DFT results

| crystal | symmetry | system | method | remark | calculated band-gap energy [eV] | measured |
|---|---|---|---|---|---|---|
| GdO4Rb2Sc | Pc | - | HSE06 hybrid DFT | - | 4.49 | - |
| Ge3ScZr4 | I4/mcm | - | r2SCAN meta-GGA | - | 0.00 | - |
| YInSe2 | R-3m | - | DD-r2SCANH with spin-orbit coupling | - | 1.41 | - |
| GeMgS2 | R-3m | - | HSE06 with spin-orbit coupling | - | 1.59 | - |
| strontium zinc oxide | Pnma | - | HSE06 hybrid DFT | - | 3.85 | SrZnO2 (Pnma): band gap = 3.95 eV (nanostructure, optical absorption edge) |
| O8Ti3Tl4 | P-3m1 | - | HSE06 hybrid DFT | - | 2.77 | - |
| Al3As4CuSeSn | P1 | - | r2SCANh | - | 1.49 | - |
| DyInTe2 | R-3m | - | r2SCAN+rVV10 | 4f levels left out | 0.00 | - |
| TeSe | P1 | - | r2SCAN+rVV10 | - | 0.65 | Se0.5Te0.5 (alloy, P3121): optical gap = 0.75 eV (approximate, nominal composition, optical absorption) |
| As2BeSi | Pmc21 | start: r²SCAN | GW (G0W0@r2SCAN) | - | 1.58 | - |
| Bi2Ge12Hf25O104Zr13 | I-4 | - | HSE06 hybrid DFT | - | 2.23 | - |
| BiInO3 | P-3 | - | vdW-DF3-opt2 | - | 2.43 | - |